a Ba₃MgAg₂(110) slab (space group P4/mmm) (8.6 Å thin film) was studied in r2SCAN meta-GGA, where its calculated band gap equals 0.00 eV.
a LaTaN₂O(010) slab (space group P2₁/m) (7.8 Å thin film) was studied in HSE06 hybrid DFT, where its calculated minimum direct band gap equals 3.748 eV. In the lab, bulk LaTaN2O (alloy, Imma) shows a band gap of 2.0 eV (optical measurement).
A neutral native tin interstitial in Pt₉Sn₂Sb (space group P4/mmm) (24-atom cell, μ_i = μ_i(pure element)) was studied in PET-OMat-S (machine-learned potential), where its energy of formation equals 6.97 eV.
A neutral gallium vacancy (site 2 of 3) in InGa₆P₇ (space group P1) (supercell of 28 atoms) was studied in r2SCAN meta-GGA (remark: doubtful: the moment doesn't fit the electron count, so bands are partly filled on this k-mesh), where its net spin magnetisation per cell equals 1.667 μ_B and its maximum spin magnetic moment on a single atom equals 0.398 μ_B.
a Hf₃MnN(110) slab (space group Cmcm) (6.2 Å thin film) was studied in PBEsol+DMFT, where its largest persistent d-electron local moment in the paramagnet equals 3.553 μ_B and its max. instantaneous d moment equals 3.678 μ_B.
Within r2SCAN meta-GGA, a Pd₃S₂(0001) slab (space group R32) (10.3 Å thin film) is found to have a workfunction of 5.50 eV.
Within PET-OMAD-S (machine-learned potential), a MgGeN₂(110) slab (space group I4̄2d) (10.0 Å thin film) is found to have a surface formation energy of 1.83 J/m².
Within HSE06 hybrid DFT, Sr7Bi3O2 (space group I4/mmm) (remark: doubtful) is found to have an electronic DOS in a window of about ±0.4 eV centered on the Fermi energy of 0.375 states/eV per atom.
PdCu3Ag5 (space group Imm2) was studied in DFT (PBEsol), where its ΔH_f equals 0.03 eV per atom.
a MgHgS₂(100) slab (space group Pna2₁) (14.2 Å thin film) was studied in SevenNet-0 (machine-learned potential), where its surface formation energy equals 0.32 J/m².
Within SG4, Cs substituting for Ba (site 2 of 3) in Ba5La3S8 (space group R-3m) (1 in 10) (remark: doubtful: it includes the strain energy of another functional's geometry) is found to have a ΔE_sub of 2.09 eV.
Within HSE06 hybrid DFT, a Hf₃Zr₂C₅(110) slab (space group I4/mmm) (6.9 Å thin film) is found to have a workfunction of 3.81 eV.
Within PET-OMat-S (machine-learned potential), a neutral scandium vacancy (site 2 of 2) in Sc₂InN₃ (space group C2/c) (36-atom cell, μ_i = μ_i(pure element)) is found to have an energy of formation of 8.66 eV.
a Ti₂Ta(101̄1) slab (space group P6/mmm) (6.8 Å thin film) was studied in HSEsol (remark: doubtful: the cells may differ in a second way, such as a distortion that only some of them made, so their differences needn't come from the stated change), where its electronic DOS in a window of about ±0.2 eV centered on the Fermi energy equals 1.437 states/eV per atom.
A 2D sheet of Hf₂ZrS₂Se₄ (space group C2/m) (number of layers: 1) was studied in r²SCAN+D3(BJ), where its ΔH_f equals -1.59 eV per atom.
La₃N₂S (space group P3̄m1) was studied in SevenNet-0 (machine-learned potential), where its average volume per atom equals 20.8 A^3/atom.